1. GaInB2N4 [P2/m]: PBEsol theoretical direct band gap 2.216 eV
2. spinel Na₂WO₄, at p = 20 GPa: PBE volume 11.4 Å³/atom; vs experiment: Na2WO4 (Fd-3m) at ambient pressure: volume = 13.59 Å³/atom (298 K, diffraction)
3. Ba2Zr2Co3O8 [I4/mmm]: PET-OMat-S (machine-learned potential) volume 14.8 Å³/atom
4. CaFCl [P4/nmm], -1.5% (001) biaxial strain: LDA static dielectric constant ε0 8.9
5. ordered InP₀.₅As₀.₅ [P4̄m2], +2.25% (001) biaxial strain: LDA (remark: without LO-TO splitting) highest phonon wavenumber at q = 0 (without LO–TO splitting) 298 1/cm
6. ordered In₀.₇₅Al₀.₂₅N [Cm]: RPBE effective mass of electrons 0.06 m_e
7. fluorite-type MgF₂: vdW-DF-cx volume 10.4 Å³/atom; vs experiment: MgF2 (P42/mnm): volume = 10.88 Å³/atom (diffraction)
8. MnFe₃ [P4/mmm], -2% (110) biaxial strain: PBE unit cell dimension a 4.037 angstrom, c 2.746 angstrom, crystal density 8.265 g cm⁻³, mean nearest-neighbour distance 2.441 angstrom, minimum first-shell coordination distance d_min of Fe 2.441 angstrom, longest Fe bond length in the first coordination shell 2.441 angstrom
9. ordered Ga₀.₅Al₀.₅N [Cm]: PBE unit cell dimension a 16.48 angstrom, unit cell dimension b 3.172 angstrom, c 5.139 angstrom, crystal density 4.624 g cm⁻³, mean nearest-neighbour distance 1.917 angstrom, lattice parameter β (conventional cell) 90.01 degrees
10. Ti₂MoWCN [Imm2]: LDA electronic density of states near the Fermi level (within about 0.2 eV) 0.820 states/eV per atom
11. Ga₅AlN₆ [P3m1]: LAK volume 11.6 Å³/atom
12. D022 TaAl₃: PBE electronic density of states near the Fermi level (within about 0.2 eV) 0.165 states/eV per atom, average band velocity magnitude at EF 3.473 10⁵ m/s